GGA-PBEsol run on Na4Ag2I5Cl (C2/m) finished: V/N = 30 Å3/atom
HSE06 hybrid DFT run on NbPd3Zn2 (P4/mmm), (110)-oriented surface, 6.0 Å thick finished: vacuum work function = 4.3 eV
MS-B86bl run on Au4Zn3In (P4/mmm), neutral missing zinc atom (site 2 of 3), 32-site supercell, all Δμ = 0 relative to the elemental phases (remark: doubtful: it includes the strain energy of another functional's geometry) finished: formation energy = 0.6 eV
GGA-PBEsol run on MgPbF6 (R-3) finished: V/N = 14 Å3/atom [measured: volume = 13.88 Å³/atom (diffraction)]
mBEEF run on Pb5SSe3Te (Cm) (remark: doubtful) finished: harmonic average of the effective mass of holes over crystal directions = 0.138 m0
r²SCAN+SOC run on Sr5Ge2Si (I4/mcm), gallium on the silicon site, 1-in-4 replacement (remark: doubtful: it includes the strain energy of another functional's geometry) finished: energy of substitution = 0.4 eV
rev-vdW-DF2 run on HfAuAg (P4/nmm) finished: computed VBM–CBM gap = 0.0 eV
SCAN+rVV10 run on Mg2ZrTi (P4mm) (remark: doubtful: it includes the strain energy of another functional's geometry) finished: formation energy = 0.0 eV per atom
HSE06 hybrid DFT run on Sc5CO5 (C2/m), neutral scandium interstitial, 33-atom supercell finished: density of states N(E) averaged over approximately EF ± 0.4 eV = 0.194 states/eV per atom
DSH run on Cu2CdO4 (I4_1/a), nitrogen on the oxygen site, 1-in-16 replacement (remark: doubtful: the cells may be in different spin or electronic states, so their differences needn't come from the stated change) finished: computed maximum bandgap in the neighbourhood of the Fermi energy = 1.130 eV, computed E_gap (HOMO-LUMO) = 1.130 eV, largest local spin magnetic moment μ_spin = 1.194 μ_B
DFT-LDA run on SnPb2CdTe4 (P2/m) (remark: doubtful: it includes the strain energy of another functional's geometry) finished: E_mix (ref. Pb3CdTe4 and Sn3CdTe4, both Cmmm) = -3.501 meV per atom
optB88-vdW run on MnPdP (P4/nmm), (100)-oriented surface, 9.1 Å thick finished: vacuum work function = 4.4 eV
HSE06 hybrid DFT run on Cd3Zn2TeSe4 (Cm) finished: Debye temperature (elastic) = 209.7 K
GGA-PBEsol run on terbium diboride (P6/mmm) finished: density of states N(E) averaged over approximately EF ± 0.2 eV = 1.429 states/eV per atom, average electron speed at the Fermi level = 1.423 10⁵ m/s, spin polarisation in the vicinity of the Fermi level = -77.14 %, largest local spin magnetic moment μ_spin = 6.107 μ_B [measured: ordered moment = 8.3 μB (for Tb, 5 K, neutron powder diffraction)]
HSE06 hybrid DFT run on CaSb2S4 (P1), neutral S vacancy (site 5 of 8), 28-atom cell, from the pure elements (remark: doubtful: it includes the strain energy of another functional's geometry) finished: formation energy = 0.7 eV
r2SCAN meta-GGA run on CsPS3 (Immm), As substituting for S (5-fold site), 1 in 18 finished: total spin moment per cell = 1 μ_B, largest local spin magnetic moment μ_spin = 0.333 μ_B
r²SCAN+D3(BJ)-ATM run on Ru5Al6 (C2/m), neutral missing aluminum atom (6-fold site), 33-atom host supercell, Al-rich regime finished: formation energy = 4.2 eV
GGA-PBEsol run on Ca2GaSi (Amm2), (010)-oriented surface, 4.4 Å thick finished: density of states N(E) averaged over approximately EF ± 0.2 eV = 0.719 states/eV per atom
PET-OMat-S (machine-learned potential) run on silver zinc tin sulfide (Pmc2_1) finished: V/N = 24 Å3/atom
r2SCAN meta-GGA run on ThCo9Si2 (I41/amd) finished: density of states N(E) averaged over approximately EF ± 0.4 eV = 1.011 states/eV per atom, spin polarisation in the vicinity of the Fermi level = -51.39 %, largest local spin magnetic moment μ_spin = 1.499 μ_B
DFT-LDA run on squaric acid (C2HO2), bromine on the oxygen site (site 4 of 4), 1-in-16 replacement finished: total spin moment per cell = 1 μ_B, largest local spin magnetic moment μ_spin = 0.166 μ_B
r²SCAN+rVV10 run on Sn2PtSe6 (P-31m), neutral Pt-on-Sn antisite, 27-atom cell, from the pure elements finished: formation energy = 0.2 eV
MACE-MPA-0 (machine-learned potential) run on TaRuCu2Pt2 (Imm2) finished: formation energy = -0.1 eV per atom
PET-OMat-S (machine-learned potential) run on Mg4GaSn5 (P4/mmm) (remark: without LO-TO splitting) finished: maximum zone-center phonon frequency (no LO-TO splitting) = 187 cm⁻¹